First-principles data

| compound | space group | case | functional | remark | result | lab value |
|---|---|---|---|---|---|---|
| Cu2ZnPbS4 | I-42m | - | r2SCAN meta-GGA | without LO-TO splitting | highest optical phonon frequency at Γ 315 cm-1 | - |
| AuBiOTe | Cmme | under an applied pressure of 1.5 GPa | PBEsol+D3(BJ) | - | calculated VBM–CBM gap 0.00 eV | - |
| Hf8Co2MgAg | I4/mmm | - | PBEsol+DMFT | - | largest long-lived d-shell local moment in the paramagnetic state 0.480 Bohr magnetons; maximum instantaneous local moment of a d shell 1.489 Bohr magnetons; quasiparticle mass renormalization 1.399 | - |
| IrAgIn2 | Pmmm | - | SOGGA | - | D(E) averaged from about 0.2 eV below to about 0.2 eV above EF 0.340 states/eV per atom; Fermi-surface average of vF 7.684 10⁵ m/s | - |
| CuAu5Ga2 | I4/mmm | - | DFT (PBEsol) | doubtful: the cell and its end members may not have kept one structure | energy of mixing ΔE_mix (reference states: Cu3Ga and Au3Ga, both in space group Pm-3m) 4.912 meV/atom | - |
| ordered Mg0.8Zn0.2O | Immm | - | PET-OMat-S (machine-learned potential) | - | V/N 9.8 Å³/atom | - |
| ordered ScAl0.5In0.5 | Fm-3m | - | MS2 | - | formation energy per atom -0.45 eV atom⁻¹ | - |
| InAlP2 | P3m1 | at 2 GPa | GFN1-xTB (tight binding) | - | V/N 23.2 Å³/atom | - |
| ZrMoTe4 | Pmmn | - | BEEF-vdW | - | calculated VBM–CBM gap 0.00 eV | - |
| MoAl | Cmcm | - | PBEsol+DMFT | - | largest long-lived d-shell local moment in the paramagnetic state 0.183 Bohr magnetons; maximum instantaneous local moment of a d shell 1.780 Bohr magnetons; quasiparticle mass renormalization 1.167 | - |
| ordered Si0.5Sn0.5 | Cm | - | r2SCAN meta-GGA | - | D(E) averaged from about 0.2 eV below to about 0.2 eV above EF 0.033 states/eV per atom | - |
| orthorhombic cadmium diphosphide | - | -1% uniaxial strain parallel to [010] | DFT (PBEsol) | - | V/N 22.7 Å³/atom | unstrained CdP2 (Pna21): volume 23.07 Å³/atom (diffraction) |
| ordered Ba0.5Ca0.5Si2 | I-4m2 | - | DFT (PBEsol) | - | c-axis resistivity–mean free path product 37.88 10⁻¹⁶ Ω m² | - |
| TaVSi2SbP | P4mm | - | r2SCAN meta-GGA | - | D(E) averaged from about 0.4 eV below to about 0.4 eV above EF 0.264 states/eV per atom; highest phonon frequency at q = 0 for the cell used in the calculation 487.9 cm-1; energy of mixing ΔE_mix (reference states: TaVSi2Sb2 and TaVSi2P2, both in space group P4mm) 99.48 meV/atom | - |
| BSi2P | I-42d | under an applied pressure of 6 GPa | vdW-DF3-opt1 | - | V/N 14.6 Å³/atom | - |
| W3MoS5Se3 | P3m1 | +1.6% uniaxial strain parallel to [11-20] | r²SCAN+D3(BJ) | - | calculated min. direct gap 1.173 eV | - |
| CuGaAl | F-43m | - | DFT (PBEsol) | - | D(E) averaged from about 0.2 eV below to about 0.2 eV above EF 0.276 states/eV per atom; Fermi-surface average of vF 11.80 10⁵ m/s; Voigt–Reuss–Hill shear modulus 47.63 GPa; aggregate Young's modulus Y (VRH) 123.5 GPa; C11 147.4 GPa; C12 77.67 GPa | - |
| PtAg | Pmmn | - | DFT-LDA | - | calculated VBM–CBM gap 0.00 eV | - |
| BaPd2Pt2Ag | Imm2 | - | r2SCAN meta-GGA | - | lowest zone-center optical phonon frequency (negative if imaginary) 37.29 cm-1 | - |
| chalcopyrite copper aluminum disulfide | - | +3% uniaxial strain parallel to [001] | r2SCAN meta-GGA | - | V/N 18.5 Å³/atom | unstrained CuAlS2 (I-42d): volume 18.57 Å³/atom (diffraction) |
| Co4Ir2Ni3 | C2/m | - | HSE06 hybrid DFT | doubtful: the cell isn't fully relaxed | formation energy per atom -0.12 eV atom⁻¹ | - |
| cubic lanthanum aluminate | - | - | GW (G₀W₀@HSE06) | - | calculated VBM–CBM gap 5.23 eV | LaAlO3 (amorphous): band gap 5.6 eV |
| HfTiTaN3 | I4mm | - | WC | - | D(E) averaged from about 0.2 eV below to about 0.2 eV above EF 0.349 states/eV per atom | - |
| CuAl4GaO8 | R3m | - | r2SCAN meta-GGA | without LO-TO splitting | highest optical phonon frequency at Γ 801 cm-1 | - |
| AgMn2InTe4 | I-42m | - | r2SCAN meta-GGA | - | lowest zone-center optical phonon frequency (negative if imaginary) 37.92 cm-1 | - |
| CaCdZn2S4 | Amm2 | - | r2SCAN meta-GGA | - | lowest zone-center optical phonon frequency (negative if imaginary) 48.54 cm-1; average electronic part of the relative permittivity 5.015; zero-frequency electronic refractive index (directional average) 2.239 | - |
| D1a WNi4 | - | -2% uniaxial strain parallel to [100] | DFT (PBEsol) | - | V/N 11.2 Å³/atom | unstrained WNi4 (I4/m): volume 11.67 Å³/atom (diffraction) |
| arsenopyrite-type iridium pernitride | - | -2.4% (010) biaxial strain | r2SCAN meta-GGA | without LO-TO splitting | highest optical phonon frequency at Γ 955 cm-1 | - |
| Cs3KRb2Au3I3 | Cm | - | r²SCAN+D3(BJ) | - | V/N 47.2 Å³/atom | - |
| Ga4SiGe3O14 | R-3m | constrained to the In4SiGe3O14 lattice | r2SCAN meta-GGA | doubtful | average electronic part of the relative permittivity 4.866; zero-frequency electronic refractive index (directional average) 2.206 | - |
| Sn7GeAs8Se8 | P2 | under an applied pressure of 4 GPa | PET-OMat-S+D3(BJ) (machine-learned potential) | without LO-TO splitting | highest optical phonon frequency at Γ 286 cm-1 | - |
| strontium zirconate | Pnma | - | HSE06 hybrid DFT | - | calculated min. direct gap 5.361 eV | - |